How well do first-principles methods describe Ni4Nb2O9 (Pbcn)?

Volume. Calculations give 10.23 Å³/atom with DFT (PBEsol), 10.6 Å³/atom with r2SCAN+U, 10.5 Å³/atom with r2SCAN+U+rVV10, 10.38 Å³/atom with r2SCAN+rVV10 and 10.48 Å³/atom with r2SCAN meta-GGA. Measurements give 10.57 Å³/atom (diffraction).